Calculations on hexagonal ordered Ge0.5Si0.5O2 [P6_3] (at 9 GPa) with GGA-PBE yield an average electron effective mass of 0.53 m0.
Calculations on trigonal C2K2Pd [P-3m1] (-0.75% biaxial strain in the (10-10) plane) with r²SCAN (remark: doubtful) yield a m_h* (harmonic average over directions) of 0.726 m0.
With GGA-PBEsol, we obtain for orthorhombic AlFe2SbY2 [Amm2] a net magnetization of 0.4 μ_B/atom.
With GGA-PBEsol, we obtain for rock-salt MgS [Fm-3m] (-1% uniaxial strain along [001]) a ρ_calc of 2.712 g/cm³, a mean nearest-neighbor separation of 2.563 angstrom, a shortest center-to-vertex distance in the S coordination polyhedron of 2.563 angstrom, a largest S–ligand distance in the first coordination shell of 2.595 angstrom and a ⟨ε_⊥⟩ of 0.217 %. Measurements on unstrained MgS (cubic, Fm-3m) find a density of 2.68 g/cm³ (298 K).
With GGA-PBE, we obtain for tetragonal Ba2HfO6V [P4/mmm] a ΔE_f of -3.0 eV per atom.
Calculations on trigonal ordered CdS0.5Se0.5 [P3m1] (+2% uniaxial strain along [0001]) with GGA-PBE yield a unit cell dimension a of 4.265 angstrom, a unit-cell edge length c of 7.146 angstrom, a ρ_calc of 4.953 g/cm³, a mean nearest-neighbor separation of 2.610 angstrom, a shortest center-to-vertex distance in the Se coordination polyhedron of 2.664 angstrom and a largest Se–ligand distance in the first coordination shell of 2.708 angstrom.
Calculations on orthorhombic Ge2Si2TaTi3 [Pmmm] with GGA-PBE yield an average volume per atom of 16 Å^3/atom.
With PET-OMAD-S+D3(BJ) (machine-learned potential), we obtain for cuprite Cu2O an average volume per atom of 12 Å^3/atom. In the lab, it shows a volume of 12.96 Å³/atom (diffraction).
With GGA-PBEsol, we obtain for cubic CdEuInPd [F-43m] a density of states within about 0.2 eV of the Fermi energy of 1.471 states/eV per atom, an average electron speed at the Fermi level of 2.416 10⁵ m/s, a spin polarization P close to the Fermi level of 59.14 % and a maximum local spin moment of 6.482 μB.
Calculations on rhombohedral F4NaY [R-3m] with SevenNet-0 (machine-learned potential) yield a bulk modulus of 50 GPa.
With PBE+D3(BJ), we obtain for orthorhombic ClCuFeP [Pmm2] a unit cell dimension a of 3.438 angstrom, a lattice parameter b of 3.865 angstrom, a unit-cell edge length c of 5.304 angstrom, a ρ_calc of 4.377 g/cm³ and a mean nearest-neighbor separation of 2.295 angstrom.
Calculations on trigonal Al6NP5 [P31m] (+2.4% biaxial strain in the (0001) plane) with GGA-PBEsol yield a frequency of the lowest Γ-point optical mode (negative values denote imaginary frequencies) of 112.4 cm⁻¹, a relative permittivity ε_r (electronic contribution, averaged over directions) of 8.573 and a n_avg (long-wavelength limit, mean over directions) of 2.928.
Calculations on Ce2Al2GeSi [Imm2] (-1% uniaxial strain along [001]) with GGA-PBE yield a unit cell dimension a of 4.235 angstrom, a lattice parameter b of 4.256 angstrom, a unit-cell edge length c of 14.58 angstrom, a ρ_calc of 5.496 g/cm³, a mean nearest-neighbor separation of 2.683 angstrom and a shortest center-to-vertex distance in the Al coordination polyhedron of 2.412 angstrom.
With TPSS, we obtain for Ta2NbSi6 [C222] (+3% biaxial strain in the (001) plane, other dimensions held) a density of states within about 0.2 eV of the Fermi energy of 0.349 states/eV per atom.
With PET-OMat-S (machine-learned potential), we obtain for trigonal AgAlTe2 [P-3m1] (+3% biaxial strain in the (0001) plane) an average volume per atom of 26 Å^3/atom. As measured, unstrained AgAlTe2 (I-42d) has a volume of 29.31 Å³/atom (diffraction).
With mBJ, we obtain for Sr2AlTaO6 [P4/mmm] a theoretical min. direct gap of 2.890 eV.
Calculations on tetragonal AlAsS2Se2 [P-4] with PBE+D3(BJ) yield a unit cell dimension a of 6.097 angstrom, a unit-cell edge length c of 8.394 angstrom, a ρ_calc of 3.448 g/cm³, a mean nearest-neighbor separation of 2.288 angstrom, a shortest center-to-vertex distance in the Al coordination polyhedron of 2.277 angstrom and a largest Al–ligand distance in the first coordination shell of 2.416 angstrom.
With GGA-PBEsol, we obtain for orthorhombic GeV5W3 [Fmm2] a density of states within about 0.2 eV of the Fermi energy of 1.042 states/eV per atom.
Calculations on cubic perovskite CsF3Zn with GGA-PBEsol (remark: doubtful) yield a m_h* (harmonic average over directions) of 1.188 m0.
Calculations on Nb4TaN5 [I4/mmm] with PET-OMat-S (machine-learned potential) yield an average volume per atom of 11 Å^3/atom.
Calculations on ZrHfMo4N6 [P-3m1] with r2SCAN+rVV10 yield a theoretical band gap of 0.0 eV.
With r2SCAN+rVV10, we obtain for hexagonal AlNiY [P-62m] (remark: doubtful: it includes the strain energy of another functional's geometry) a ΔE_f of -0.6 eV per atom.
Calculations on tetragonal TiV [I4_1/amd] with r²SCAN yield a density of states within about 0.2 eV of the Fermi energy of 1.843 states/eV per atom.
With GGA-PBEsol, we obtain for wolframite NiO4W (+0.75% uniaxial strain along [001]) a net magnetization of 0.3 μ_B/atom.
Calculations on rhombohedral BiSbSe2Te [R3m] with SevenNet-l3i5+D3(BJ) (machine-learned potential) yield an elastic constant C44 of 22.77 GPa.
With r²SCAN, we obtain for TaNbC [P-3m1] (-1.5% biaxial strain in the (11-20) plane) a mean biaxial stress (tension positive) of -8.135 GPa.
Calculations on CdCl2-type NiCl2 [R-3m] (+2% biaxial strain in the (0001) plane) with rev-vdW-DF2 yield a maximum local spin moment of 1.429 μB, an energy difference ΔE with respect to the unstrained lattice of 4.941 meV atom⁻¹ and a mean biaxial stress (tension positive) of 2.263 GPa. When unstrained NiCl2 (CdCl2 type, R-3m) is measured, the ordered moment is 2.11 μB (for Ni).
With GGA-PBEsol, we obtain for Hf3N4 [I-43d] (+0.8% biaxial strain in the (001) plane) an energy difference ΔE with respect to the unstrained lattice of 0.304 meV atom⁻¹ and a mean biaxial stress (tension positive) of 0.481 GPa.
Calculations on monoclinic Li6O8SiW [Pm] with PET-OMAD-S (machine-learned potential) yield an average volume per atom of 11 Å^3/atom.
Calculations on zincblende TeZn with PET-OMAD-S (machine-learned potential) yield a bulk modulus of 49 GPa. In the lab, it shows a bulk modulus of 51 GPa (zincblende).
With revPBE, we obtain for cubic SrTiO3 [Pm-3m] a ΔE relative to P63/mmc of -36.10 meV atom⁻¹.
With HSE06@PBE, we obtain for rhombohedral LiNO3 [R-3c] a theoretical band gap of 5.1 eV.